Q: What does revPBE+D3 give for monoclinic copper germanium sulfide?
A: The longitudinal velocity of sound is 5.30 km s⁻¹, the transverse speed of sound is 2.67 km s⁻¹ and the Debye temperature θD is 338 K.
In experiments on Cu2GeS3 (Cc), the longitudinal speed of sound is 5.66 km/s (298 K, ultrasonic) and the Debye temperature is 254 K (300 K).

Q: What does r2SCAN+D3 give for antifluorite magnesium germanide?
A: The longitudinal velocity of sound is 6.32 km s⁻¹, the transverse speed of sound is 4.03 km s⁻¹ and the Debye temperature θD is 478 K.
As measured, it has a Debye temperature of 363 K.

Q: What does LAK give for Laves phase CsBi2 [Fd-3m]?
A: The longitudinal velocity of sound is 2.28 km s⁻¹, the transverse speed of sound is 1.14 km s⁻¹ and the Debye temperature θD is 109 K.
In the lab, it shows a Debye temperature of 123 K (single crystal, calorimetric, low-temperature specific heat).

Task: estimate the PBE result for the lanthanum telluride La3Te4 [I-43d].
Answer: longitudinal velocity of sound 3.49 km s⁻¹, transverse speed of sound 1.85 km s⁻¹ and Debye temperature θD 192 K
As measured, La3Te4 (I-43d) has a Debye temperature of 205 K (calorimetric, low-temperature heat capacity).

Q: What does BLYP give for hexagonal vanadium disilicide?
A: The longitudinal velocity of sound is 8.38 km s⁻¹, the transverse speed of sound is 5.31 km s⁻¹ and the Debye temperature θD is 731 K.
In experiments on it, the longitudinal speed of sound is 8.76 km/s (by ultrasonic measurement), the transverse speed of sound is 5.535 km/s (ultrasonic) and the Debye temperature is 660 K (calorimetric, low-temperature specific heat).

Task: estimate the r2SCAN+U result for CoSb2O6 (cobalt antimonate) [P4_2/mnm].
Answer: longitudinal velocity of sound 7.13 km s⁻¹, transverse speed of sound 3.89 km s⁻¹ and Debye temperature θD 564 K

Q: What does vdW-DF3-opt2 give for monoclinic zinc tungstate?
A: The longitudinal velocity of sound is 5.35 km s⁻¹, the transverse speed of sound is 2.62 km s⁻¹ and the Debye temperature θD is 390 K.

Task: estimate the rev-vdW-DF2 result for thiospinel CuV2S4.
Answer: longitudinal velocity of sound 5.83 km s⁻¹, transverse speed of sound 2.84 km s⁻¹ and Debye temperature θD 372 K